Computed values

tetragonal CaPdN (calcium palladium nitride) [P4/mmm] / r2SCAN-L / V/N: 16.3 Å3/atom
monoclinic Cu<sub>2</sub>GeSTe<sub>3</sub>Zn [Cm] / DFT (PBEsol) / V/N: 24.2 Å3/atom
dinickel orthosilicate spinel, (110) biaxial strain, ε = -1.6% / DFT (PBEsol) / V/N: 9.1 Å3/atom [measured: unstrained Ni2SiO4 (Fd-3m): volume 9.30 Å³/atom (293 K, diffraction)]
hexagonal Sc-Pt-Ga compound ScPt<sub>2</sub>Ga [P6<sub>3</sub>/mmc] / r2SCAN+D3(BJ)-ATM / V/N: 16.9 Å3/atom